1. Ga3Te2Se, Bi substituting for Se (site 1 of 2) in a sheet, 16.7% Bi: PBE0@PBE (remark: doubtful) M$_{tot}$ per cell 1 Bohr magnetons
2. MgNiO2 (R-3m), (11-20) surface, 7.4 Å film: PBEsol magnetization M 0.39 Bohr magnetons per atom
3. NiCu$_2$ (No. 71), (010) slab, 8.8 Å film: WC surface energy σ 2.46 J m-2
4. matlockite-type SrFBr, (100) slab, 8.3 Å film: PET-OMat-S (machine-learned potential) surface energy σ 0.38 J m-2
5. gamma′-Ni$_3$Ga, (111) slab, 4.1 Å film: PBE (remark: doubtful: it includes the strain energy of another functional's geometry) surface energy σ 1.58 J m-2
6. zinc-blende GaAs (F-43m): GFN1-xTB (tight binding) aggregate compressional wave velocity V$_P$ 4.300 km/s, aggregate shear-wave velocity V$_S$ 2.312 km/s, elastic Debye temperature θ$_D$ 266.0 K [experiment: longitudinal speed of sound = 5.2 km/s (cubic), transverse speed of sound = 3.35 km/s (single crystal, 300 K, piezoelectrically active shear mode), Debye temperature = 360 K (zinc blende, calorimetric)]
7. delafossite CuGaO$_2$ (No. 166), (11$\bar{2}$0) slab, 7.4 Å film: B3LYP+D3(BJ) theoretical VBM–CBM gap 2.39 eV [experiment: bulk CuGaO2 (R-3m): band gap = 2.55 eV (powder, optical absorption)]
8. ZrSn$_2$GeO$_8$ (No. 82): revPBE theoretical VBM–CBM gap 1.51 eV